- BaLa<sub>2</sub>ZnSe<sub>5</sub> (I4/mcm): r²SCAN volume 27.5 Å³/atom
- PbFCl-type lanthanum fluoroselenide (P4/nmm): SevenNet-l3i5 (machine-learned potential) (remark: without LO-TO splitting) highest zone-center phonon 272 cm-1
- HfSnS<sub>4</sub> (C2/m): rev-vdW-DF2 lowest optical phonon at the zone centre (negative if imaginary) 31.11 cm⁻¹
- rhombohedral elemental antimony, -1% biaxial strain in the (11-20) plane: LDA (remark: without LO-TO splitting) highest zone-center phonon 147 cm-1 [lab value: unstrained Sb (R-3m): highest zone-centre phonon 150.8 cm⁻¹ (single crystal, 290 K, femtosecond pump-probe reflectivity)]
- CsSr<sub>2</sub>F<sub>5</sub> (I4/mmm): WC formation energy -3.67 eV/atom
- AgAl<sub>2</sub>AsSe<sub>2</sub> (I-4m2): GGA-PBEsol elastic constant C13 53.95 GPa, elastic constant C33 90.02 GPa, elastic constant C44 25.65 GPa, Poisson's ratio (Hill average) 0.344, longitudinal speed of sound in a polycrystal 4.536 km/s, transverse speed of sound in a polycrystal 2.213 km/s
- α-tungsten diphosphide, +3% biaxial strain in the (100) plane: r²SCAN (remark: without LO-TO splitting) highest zone-center phonon 474 cm-1 [lab value: unstrained WP2 (C2/m): highest zone-centre phonon 508 cm⁻¹ (single crystal, Raman scattering)]
- Ru2CoAl3 (P-3m1): HSE (remark: doubtful: it includes the strain energy of another functional's geometry) formation energy -0.74 eV/atom